Task: estimate the DD-r2SCANH with spin-orbit coupling result for tetragonal cadmium orthosilicate (Cd2SiO4) (I-42m, No. 121).
Answer: DD-r2SCANH minimum direct gap minus fundamental gap 0.69 eV

Task: estimate the r2SCAN+rVV10 result for rhombohedral TlRb2AsI6 (R-3, No. 148).
Answer: net spin moment 0.00 μB per atom

Task: estimate the DFT (r2SCAN) result for rhombohedral Be2ZnN2 (R-3m, No. 166).
Answer: electron effective mass for density of states calculations 1.46 m0, smallest principal value of the conduction-band effective mass tensor 0.34 m0, heaviest principal electron mass 0.48 m0, energy separation to the next conduction band at the CBM 5.00 eV, DOS effective mass md* for holes 2.10 m0 and hole effective mass in the lightest direction 1.02 m0

Q: What does HSE06 with spin-orbit coupling give for monoclinic ZnPbGeO4 (Cc, No. 9)?
A: The HSE06 Rashba coefficient αR at the VBM is 0.11 eV Å, the overall uniaxial spin fraction at the conduction band minimum in HSE06 is 99 %, the HSE06 lowest direct band gap minus fundamental band gap, both including spin–orbit coupling is 0.04 eV, the overall single-axis fraction of the VBM spin texture (HSE06) is 63 % and the valence-band-edge valley splitting calculated with HSE06 is 0.000 meV.

Task: estimate the r2SCAN+D4 result for WMoSe4 (Pmma).
Answer: theoretical EP at the smallest direct gap 0.24 eV

Task: estimate the r2SCAN+U result for monoclinic MnCuLi3O5 (C2/m, No. 12).
Answer: average volume per atom 8.5 Å³ per atom

Q: What does r2SCAN+rVV10 give for HfSBr2 (Immm)?
A: The density is 5.54 g/cm^3, the formation energy with respect to competing phases is 196 meV per atom and the atomisation energy per atom is 4.64 eV atom⁻¹.

Task: estimate the DFT (r2SCAN) result for InZrS2 (P-3m1).
Answer: width of the transparency window above the lowest plasmon 0.00 eV, energy width of the hyperbolic regime 0.00 eV, CIELAB chroma C*ab 22, L* value 57, a* (+ red, − green) -4 and b* -21

Experimentally, YB2C2 (P4/mbm) has an electron–phonon coupling constant of 0.4 (polycrystal, by McMillan's formula, McMillan formula with Tc = 1.0 K).
Task: estimate the linear response in r2SCAN result for tetragonal YB2C2 (P4/mbm, No. 127).
Answer: electron-phonon coupling constant λ 0.50

Task: estimate the hybrid DFT (HSE06) result for BiGeSbO6 (P312).
Answer: net spin moment 0.00 μB per atom

Q: What does hybrid DFT (HSE06) give for BaMgH4 (Cmcm)?
A: The theoretical minimum direct energy gap is 3.57 eV.

Q: What does DFT (r2SCAN) give for tetragonal Ga3MgLi2 (I41/amd, No. 141)?
A: The ΔEf is -0.18 eV atom⁻¹.

Q: What does r2SCAN, from the optical spectrum give for orthorhombic PtCaNa2 (Cmcm, No. 63)?
A: The conduction-electron plasma energy is 3.71 eV.

Q: What does DFT (r2SCAN) give for orthorhombic BaAg2SiSe4 (I222, No. 23)?
A: The ΔEf is -0.93 eV atom⁻¹.

Q: What does DFT (r2SCAN) give for SrPd3H2 (R-3m)?
A: The net spin moment is 0.00 μB per atom.

Q: What does r2SCAN+rVV10 give for PbInBSe4 (I-4)?
A: The formation energy with respect to competing phases is 38 meV per atom.

Q: What does r2SCAN+rVV10 give for PdPt3S4 (Cmmm)?
A: The ΔEf is -0.50 eV atom⁻¹.

Task: estimate the DFT (r2SCAN) result for CdZnCl4 (I-4).
Answer: average volume per atom 28.2 Å³ per atom

When Mg3P2 (Ia-3) is measured, the band gap is 1.6 eV (approximate value).
Task: estimate the r2SCAN+rVV10 result for rhombohedral magnesium phosphide (Mg3P2) (R-3c, No. 167).
Answer: theoretical E_gap 1.61 eV

Task: estimate the r2SCAN+rVV10 with independent particles and r2SCAN+rVV10's gap, where absorption reaches 1 per μm result for CdIn2Te4 (I-42m).
Answer: E(α = 1 μm⁻¹) 1.17 eV

Task: estimate the hybrid DFT (HSE06) result for Cd(OH)2 (Cmc21).
Answer: theoretical minimum direct energy gap 3.21 eV

Q: What does r2SCAN+D4 give for NbTe4I (C2/c)?
A: The minimum energy spacing between the highest and second-highest valence bands near the band edge is 0.19 eV, the hole effective mass in the lightest direction is 0.37 m0, the effective hole mass mh* along the direction of largest mass is 2.01 m0, the energy separation between the highest and second-highest valence bands at the VBM k-point is 0.28 eV, the intralayer anisotropy factor of me* (largest/smallest) is 6.2 and the electron mass mn* along the lightest direction parallel to the layers is 0.36 m0.

Q: What does DFT (r2SCAN) give for tetragonal potassium lanthanum fluoride (KLaF4) (I41/amd, No. 141)?
A: The pressure derivative of the average refractive index (dn/dP) is 4.65 10⁻³ per GPa, the stress-optical constant C_max is 5.19 per TPa, the maximum M2 (longitudinal acoustic mode) is 1.32 10⁻¹⁵ s³/kg and the Brillouin figure (n⁷p²/ρv)_max is 42.4 10⁻⁹ m² s/kg.

As measured, CaCO3 (R-3c) has a thermal conductivity of 3.6 W/(m K) (calcite, 298 K, average of literature measurements, mostly 20-35 C).
Task: estimate the Boltzmann equation in PET-MAD, on a structure that the potential relaxed and DFT didn't result for calcite CaCO3 (R-3c) (temperature: 300).
Answer: mean LTC at 300 K (phonon Boltzmann equation, machine-learned force field) 3.53 W/m-K, largest eigenvalue of the κl tensor at 300 K (MLIP + BTE) 3.86 W/m-K, lattice thermal conductivity along the least conductive direction at 300 K (BTE, machine-learned potential) 3.36 W/m-K, ratio of maximum to minimum directional lattice thermal conductivity at 300 K from the Boltzmann transport equation with a machine learning interatomic potential 1.15, κL,avg (300 K, isotopically pure, BTE, MLIP) 3.54 W/m-K and average fractional linewidth Γ/ω at T = 300 K from the phonon BTE with an ML potential 4.8 %